Computed values

Experiment gives unstrained Ag (P63/mmc) a volume of 18.04 Å³/atom (diffraction). 4H-elemental silver (P63/mmc) (+2% equibiaxial strain in (0001)) was studied in GFN1-xTB (tight binding), where its volume equals 19.2 Å³/atom.

orthorhombic MoLuN3 (Ama2) was studied in r²SCAN, where its volume equals 14.0 Å³/atom.